When Cd3Se2Te (P3m1, trigonal) (+3% equibiaxial strain in (0001), other strain components zero) is calculated with LDA (remark: without LO-TO splitting), the highest optical phonon frequency at Γ is 184 cm-1.

When Ge5Si (Imm2, orthorhombic) ((001) in-plane biaxial strain of -0.75%) is calculated with LDA, the minimum optical phonon frequency ω_min at the Γ point (imaginary modes negative) is 81.53 cm-1.

We ran LDA on fluorite-type stannic oxide (remark: without LO-TO splitting) and found that its highest optical phonon frequency at Γ is 530 cm-1. Experiment gives SnO2 (rutile, P42/mnm) a highest zone-centre phonon of 782 cm⁻¹ (single crystal, B2g).

We ran r2SCAN on ordered Si1.5Ge1.5N4 (R3, rhombohedral) (+4.5% strain applied along the [0001] axis) (remark: doubtful) and found that its hole conductivity effective mass (directional harmonic mean) is 1.335 m_0.

We ran MS2 on HfNbO4 (P-4m2, tetragonal) (remark: doubtful: it includes the strain energy of another functional's geometry) and found that its formation enthalpy is -2.99 eV atom⁻¹.

When zinc-blende gallium(III) arsenide (F-43m, cubic) is calculated with PBE, the Poisson's ratio ν_H in the Hill approximation is 0.221, the Vickers hardness (empirical model) is 5.877 GPa, the longitudinal wave speed c_L in a polycrystal is 4.680 km s⁻¹, the v_t (polycrystal) is 2.802 km s⁻¹ and the Debye temperature derived from elastic moduli is 319.0 K. Experimentally, GaAs (F-43m) has a Poisson's ratio of 0.24, a Vickers hardness of 6.8 GPa (load 0.5 N, 295 K), a longitudinal speed of sound of 5.24 km/s, a transverse speed of sound of 3.35 km/s (single crystal, 300 K, piezoelectrically active shear mode) and a Debye temperature of 340 K (zincblende).

We ran PBE on a free-standing 2D crystal of MnSb2Se2Te2 and found that its effective mass of electrons is 0.10 m_0.

When lithium persulfide (LiS) (P63/mmc, hexagonal) is calculated with PBEsol, the minimum optical phonon frequency ω_min at the Γ point (imaginary modes negative) is 53.20 cm-1.